Calculated properties

[PET-OMat-S (machine-learned potential)] Cr1 Fe1 Ni1 Pt1 [P4mm, No. 99] (remark: without LO-TO splitting): highest Γ-point phonon frequency = 269 1/cm
[GGA-PBEsol] marcasite-type NiSb2, +1.6% biaxial strain in the (010) plane (remark: without LO-TO splitting): highest Γ-point phonon frequency = 240 1/cm
[LDA+SOC] In3 P2 Sb1 [I-4m2, No. 119] (remark: without LO-TO splitting): highest Γ-point phonon frequency = 304 1/cm [measured: In3 P2 Sb1 (alloy, F-43m): highest zone-centre phonon = 295 cm⁻¹ (film, room-temperature Raman scattering)]
[r²SCAN] zinc-blende CdTe [F-43m], +1.6% uniaxial strain along [001] (remark: without LO-TO splitting): highest Γ-point phonon frequency = 136 1/cm [measured: unstrained CdTe (F-43m): highest zone-centre phonon = 141 cm⁻¹ (Raman scattering)]
[PET-OMAD-S (machine-learned potential)] Br1 O3 Rb1 [R3m, No. 160] (remark: without LO-TO splitting): highest Γ-point phonon frequency = 768 1/cm
[GGA-PBE] Si3 Sn1 [P-4m2, No. 115], on the lattice of Si3Ge (remark: without LO-TO splitting): highest Γ-point phonon frequency = 517 1/cm
[Tersoff (force field)] Ge1 Si5 [Imm2, No. 44], +3% uniaxial strain along [001] (remark: without LO-TO splitting): highest Γ-point phonon frequency = 524 1/cm
[r²SCAN] Hf1 O8 Zr3 [I-42m, No. 121], at 12 GPa (remark: without LO-TO splitting): highest Γ-point phonon frequency = 731 1/cm
[PET-MAD-S 1.6 (machine-learned potential)] Ga1 S2 Tl1, ultrathin sheet (remark: without LO-TO splitting): highest Γ-point phonon frequency = 316 1/cm
[r²SCAN] trirutile-type Li2TiF6 (remark: without LO-TO splitting): highest Γ-point phonon frequency = 710 1/cm
[GGA-PBEsol] NaSbO3 [R3c] (remark: doubtful; without LO-TO splitting): highest Γ-point phonon frequency = 703 1/cm
[SevenNet-0 (machine-learned potential)] Al5 Cu4 Pt3 [Cmm2, No. 35] (remark: doubtful: it relaxed to a cell whose proportions differ from the given one's by over 8%; without LO-TO splitting): highest Γ-point phonon frequency = 416 1/cm
[SevenNet-l3i5 (machine-learned potential)] L10 NiFe [P4/mmm], at 15 GPa (remark: without LO-TO splitting): highest Γ-point phonon frequency = 293 1/cm
[GGA-PBE] Mo2 Si6 W1 [C222, No. 21], +2% uniaxial strain along [100] (remark: without LO-TO splitting): highest Γ-point phonon frequency = 417 1/cm
[r²SCAN] Al2 N1 P1 [P-4m2, No. 115] (remark: without LO-TO splitting): highest Γ-point phonon frequency = 530 1/cm
[SevenNet-l3i5 (machine-learned potential)] La1 O6 Ti2 Y1 [Pm, No. 6] (remark: doubtful: it relaxed to a cell whose proportions differ from the given one's by over 8%; without LO-TO splitting): highest Γ-point phonon frequency = 650 1/cm
[vdW-DF-cx] S2 V1 [P-3m1, No. 164] (remark: without LO-TO splitting): highest Γ-point phonon frequency = 438 1/cm [measured: highest zone-centre phonon = 390 cm⁻¹ (powder, 5 K, far-infrared absorption in a CsI pellet)]
[LDA] C2 Si1 Sn1 [P3m1, No. 156] (remark: without LO-TO splitting): highest Γ-point phonon frequency = 852 1/cm
[MACE-MPA-0 (machine-learned potential)] Ge2 Pb1 Sn1 [Pmm2, No. 25] (remark: without LO-TO splitting): highest Γ-point phonon frequency = 205 1/cm
[revPBE+D3(BJ)] N4 Sn3 [I-43d, No. 220] (remark: without LO-TO splitting): highest Γ-point phonon frequency = 656 1/cm
[PET-MAD-S 1.6+D3(BJ) (machine-learned potential)] WCrS2Se2 [P3m1], -3% biaxial strain in the (0001) plane (remark: without LO-TO splitting): highest Γ-point phonon frequency = 466 1/cm
[SevenNet-l3i5 (machine-learned potential)] Bi2 Zn3 [Pn-3m, No. 224] (remark: without LO-TO splitting): highest Γ-point phonon frequency = 103 1/cm
[GFN1-xTB (tight binding)] C2 N2 Nb1 Ti5 [C2, No. 5] (remark: without LO-TO splitting): highest Γ-point phonon frequency = 598 1/cm
[GGA-PBEsol] Cd3 Mg1 S2 Se2 [P3m1, No. 156] (remark: without LO-TO splitting): highest Γ-point phonon frequency = 353 1/cm